Within PBE+U, hexagonal Eu3La4Pd3 (P6_3mc, hexagonal) is found to have a magnetic moment per atom of 2.33 μB/atom.
ScCrO3 (R3c) (spins ferromagnetic) was studied in r2SCAN, where its magnetic moment per atom equals 0.60 μB/atom.
tetragonal Mn2Pt3Ni3 (P4mm, tetragonal) was studied in LDA, where its magnetic moment per atom equals 1.06 μB/atom.
tetragonal LiCr2InF8 (I422, tetragonal) (-2.4% biaxial strain in the (001) plane) was studied in LDA+U, where its magnetic moment per atom equals 0.67 μB/atom.
MnPtIn (P63/mmc) was studied in AM05, where its magnetic moment per atom equals 1.32 μB/atom.
MnFe2Pd3 (P4/mmm) was studied in PBE, where its magnetic moment per atom equals 1.83 μB/atom.
orthorhombic Sr2LaNi3O7 (Pmm2, orthorhombic) was studied in PBE+U, where its magnetic moment per atom equals 0.39 μB/atom.
Measurements on NiPtF6 (R-3) find a saturation moment per atom of 0.136 μB (LiSbF6 type, 4.2 K, magnetization vs 1/H). rhombohedral NiPtF6 (R-3, rhombohedral) was studied in HSEsol, where its magnetic moment per atom equals 0.25 μB/atom.
tetragonal MgFeTe2 (P-4m2, tetragonal) was studied in PBEsol (remark: not the ground state), where its magnetic moment per atom equals 0.99 μB/atom.
As measured, unstrained Co2MnSi (L2_1 Heusler, Fm-3m) has a saturation moment per atom of 1.242 μB (5 K, SQUID magnetometry). Within LDA, Heusler Co2MnSi (Fm-3m) (on the lattice of Co2MnGa) is found to have a magnetic moment per atom of 1.25 μB/atom.
Within rev-vdW-DF2, rhombohedral MnBi2Te4 (R-3m, rhombohedral) (-1.5% biaxial strain in the (0001) plane) is found to have a magnetic moment per atom of 0.71 μB/atom.
Within HSE06, trigonal Ta3VS8 (P3m1, trigonal) is found to have a magnetic moment per atom of 0.13 μB/atom.